## Mg3La3NiPd2 (P-62m), +1% biaxial strain in the (10-10) plane
r2SCAN results
volume: 24 Å³ per atom

## Fe2NiZnC (P4/mmm)
PBEsol results
net magnetic moment: 0.5 μB per atom

## Sc3Ag2 (I4/mmm)
HISS results
volume: 22 Å³ per atom

## Ti4CoSe8 (C2/m)
r2SCAN results
lattice constant a: 11.99 Å
lattice constant b: 7.160 Å
lattice constant c: 8.595 Å
density: 5.510 g/cm³
mean distance to the nearest neighbour: 2.539 Å
β of the conventional cell: 133.9 °

## SrMg2Hg2 (I4/mmm), +0.8% biaxial strain in the (100) plane
HISS results
volume: 27 Å³ per atom

## Pb2Hg3Se2Te3 (C2/m)
PBEsol results
volume: 28 Å³ per atom

## BaLaKS3 (Cmcm)
B3LYP results
remark: doubtful: the cell's symmetry or starting geometry may have kept it from a lower structure
theoretical band gap: 3.2 eV

## SrPd2AsP3 (Imm2), -0.8% biaxial strain in the (010) plane
r2SCAN results
lattice constant a: 5.641 Å
lattice constant b: 7.047 Å
lattice constant c: 7.065 Å
density: 5.537 g/cm³
mean distance to the nearest neighbour: 2.396 Å
shortest distance from As to its first shell of neighbours: 2.285 Å

## UCo2Si2 (Fmmm), +3% biaxial strain in the (001) plane
mBEEF results
density of states within about 0.4 eV of the Fermi level: 0.780 states/eV per atom
spin polarisation near the Fermi level: 21.21 %
largest spin moment on one atom: 2.060 μB

## KRbLiHgF6 (P42/mmc)
r2SCAN-L results
remark: doubtful: it includes the strain energy of another functional's geometry
energy relative to the F-43m order: -0.996 meV/atom

## Ti3Pd3GeSi2 (Imm2)
HSE06 results
theoretical smallest direct gap: 1.275 eV
median energy of the optical transitions: 3.049 eV

## RuAgF6 (P-31c), at 5 GPa
HSE06 results
change in volume: -23.42 %

## Sc5Pt4In (P4/mmm)
PBEsol results
remark: doubtful
density of states within about 0.2 eV of the Fermi level: 0.623 states/eV per atom

## C38H22 (P2_1/c), at 2 GPa
LDA results
mean electron effective mass: 2.92 electron masses

## Pd2Ge (P4/nmm)
r2SCAN-L results
density of states within about 0.2 eV of the Fermi level: 0.196 states/eV per atom
energy relative to the P-62m structure: 43.40 meV/atom

## K3TeO3F3 (R3)
HSE06+BSE results
binding energy of the lowest direct exciton: 2.885 eV
energy of the lowest bright exciton: 2.741 eV

## LuAgS2 (I4_1md), at 3 GPa
HSE06 results
mean electron effective mass: 0.27 electron masses

## Zr2HgAl (I4/mmm)
r2SCAN results
density: 8.442 g/cm³
mean distance to the nearest neighbour: 3.043 Å
lattice constant a: 4.358 Å
lattice constant c: 8.495 Å
shortest distance from Hg to another atom: 3.043 Å

## Na2CdMnCl6 (R3)
vdW-DF-cx results
mean electron effective mass: 1.23 electron masses

## rutile RuO2, -2% biaxial strain in the (001) plane
optB88-vdW results
theoretical band gap: 0.0 eV
measured: unstrained RuO2 (P42/mnm): band gap 0 eV (a metal, no gap)

## La2GeBr2 (P-3m1)
rev-vdW-DF2 results
mean electron effective mass: 0.31 electron masses

## Fe3AlN4 (R3m), +1.2% biaxial strain in the (0001) plane
PBEsol results
density of states within about 0.2 eV of the Fermi level: 0.678 states/eV per atom
largest spin moment on one atom: 0.020 μB
energy relative to the unstrained cell: 3.168 meV/atom
mean in-plane stress, positive in tension: 4.971 GPa

## CO2 (Pnma)
rVV10 results
remark: without LO-TO splitting
highest zone-center phonon frequency: 2320 cm⁻¹
measured: CO2 (alpha-CO2 (cubic), Pa-3): highest zone-centre phonon 2344 cm⁻¹ (film, 65 K, infrared transmission spectroscopy)

## Ta3FeCo7Sn (R3m)
r2SCAN results
net magnetic moment: 0.9 μB per atom